Simulation summary

vdW-DF-cx predicts that NbTaAl6 (C2/m) has a theoretical band gap of 0.00 eV.

GGA-PBEsol predicts that Ca4Mg2SSe5 (C2/m) has a formation energy of -1.79 eV/atom.

GGA-PBEsol gives HfRe (Pm-3m) (remark: without LO-TO splitting) a highest zone-center phonon of 175 cm-1.

evGW@r2SCAN predicts that H2HgNCl (Pmma) (-0.5% uniaxial strain along [010]) has a theoretical band gap of 5.47 eV.

GFN1-xTB (tight binding) gives In5P4Sb (Imm2) (biaxial ε∥ = -1.2%, (100) plane) an energy relative to the unstrained cell of 2.418 meV/atom and a mean in-plane stress, positive in tension of -1.158 GPa.

PET-OMAD-S (machine-learned potential) predicts that CaMgInZn2 (F222) has a highest zone-centre vibration of the computed cell of 250.9 cm⁻¹ and an energy of mixing from CaMg2Zn2 and CaIn2Zn2 in the I4/mmm structure of -38.68 meV/atom.

Experiment gives unstrained CrPt3 (Cu3Au type, Pm-3m) a saturation moment per atom of 0.545 μB (0 K, ordered state). WC predicts that L12 CrPt3 (biaxial ε∥ = -1.5%, (001) plane) has a magnetic moment of 0.65 μB/atom.

r2SCAN+rVV10 predicts that 1T-MoTe2 (P-3m1) (on the lattice of VTe2) has a lowest optical phonon at the zone centre (negative if imaginary) of 116.8 cm⁻¹.

HSE predicts that Rb2KTlCl4 (P2/m) has a density of 3.292 g/cm³, a mean distance to the nearest neighbour of 3.245 Å, a lattice constant a of 8.009 Å, a lattice constant b of 4.630 Å, a lattice constant c of 8.023 Å and a β of the conventional cell of 109.4 °.

HSE06+D3(BJ) gives As4S3O (P1) (biaxial ε∥ = -1.5%, (001) plane) a theoretical band gap of 1.06 eV.

r²SCAN predicts that Ta2NbC2N (Cm) has a mean distance from N to its 6 nearest neighbours of 2.255 Å and a mean distance from C to its 6 nearest neighbours of 2.253 Å.

r²SCAN predicts that Hf3Te (Pm-3n) (remark: without LO-TO splitting) has a highest zone-center phonon of 192 cm-1.

HSE12s gives Zr2PdAu (Fm-3m) a density of states within about 0.2 eV of the Fermi level of 1.029 states/eV per atom and a mean Fermi velocity of 4.213 10⁵ m/s.

DFT-LDA gives 1T-TiTe2 (P-3m1) a density of states within about 0.2 eV of the Fermi level of 0.492 states/eV per atom and a mean Fermi velocity of 4.512 10⁵ m/s.

optB88-vdW gives Zn2Sn2As3Sb (C2) a theoretical band gap of 0.00 eV.

rev-vdW-DF2 predicts that Hf3W3Ge2Si (P-62m) (remark: doubtful: it includes the strain energy of another functional's geometry) has a formation energy of -0.41 eV/atom.

GGA-PBEsol gives Rb2AcLaSe4 (P2/m) a theoretical band gap of 2.25 eV.

GGA-PBEsol gives LaAuSn (P63mc) (biaxial ε∥ = +1%, (0001) plane) a volume of 25.5 Å³/atom.

PET-OMAD-S (machine-learned potential) gives NbVMo2 (P4/mmm) an elastic constant C44 of 41.42 GPa, a Poisson's ratio (Hill average) of 0.374, a longitudinal speed of sound in a polycrystal of 5.559 km/s, a transverse speed of sound in a polycrystal of 2.492 km/s and an elastic Debye temperature of 337.8 K.

vdW-DF3-opt1 predicts that KNaZnTe2 (I-4m2) has a formation energy of -0.73 eV/atom.

r²SCAN predicts that CuInAl3GaS8 (R3m) has a formation energy of -1.01 eV/atom.

r2SCAN+rVV10 predicts that Pb3Cl3I2Br (R3) has an electron effective mass of 0.44 m_e.

optB86b-vdW predicts that MoRu7 (P-6m2) has a volume of 13.7 Å³/atom.

r2SCAN+rVV10 predicts that Cs6H4IBr (C2/m) (remark: doubtful) has a hole mass (harmonic mean over directions) of 1.356 m_e.

HISS+SOC gives Ga2Al3As5 (Cm) (pressurized to 1 GPa) a theoretical smallest direct gap of 2.652 eV.

SevenNet-l3i5 (machine-learned potential) gives Ti5W (P-1) a lowest optical phonon at the zone centre (negative if imaginary) of 66.83 cm⁻¹.

HSEsol predicts that Sr2CuZn (R3m) (+2.4% uniaxial strain parallel to [11-20]) has a density of states within about 0.2 eV of the Fermi level of 0.584 states/eV per atom and a mean Fermi velocity of 5.829 10⁵ m/s.

In experiments on Rh (Fm-3m), the product of resistivity and mean free path is 4.5 10⁻¹⁶ Ω m² (film, by Fuchs' model, Fuchs-Sondheimer fit of resistivity against thickness). In experiments on Rh (Fm-3m) at ambient pressure, the plasma energy is 5.19 eV (from infrared Drude fit, optical) and the plasma energy is 4.16 eV (from infrared Drude fit, optical). r²SCAN predicts that hexagonal close-packed Rh (pressurized to 8 GPa) has a density of states within about 0.2 eV of the Fermi level of 1.562 states/eV per atom, a Drude plasma energy (mean over directions) of 8.685 eV, a Drude plasma energy (in the basal plane) of 8.144 eV, a Drude plasma energy (along c) of 9.678 eV, a resistivity times mean free path, ρλ (mean over directions) of 3.626 10⁻¹⁶ Ω m² and a resistivity times mean free path, ρλ (in the basal plane) of 4.453 10⁻¹⁶ Ω m².

HSE predicts that Hf3MoIr2 (Cmmm) has a bulk modulus of 210 GPa.

sX-LDA gives HgCu (P-6m2) a density of states within about 0.2 eV of the Fermi level of 0.260 states/eV per atom.

r²SCAN gives ZnPt2In (Cmcm) a density of states within about 0.2 eV of the Fermi level of 0.235 states/eV per atom.

r²SCAN predicts that Ba2LaNbO6 (R-3) (-1.6% biaxial strain in the (0001) plane) has a lattice constant a of 6.060 Å, a lattice constant c of 15.07 Å, a density of 6.262 g/cm³, a mean distance to the nearest neighbour of 2.170 Å, a shortest distance from Nb to its first shell of neighbours of 1.996 Å and a longest distance from Nb to its first shell of neighbours of 1.996 Å.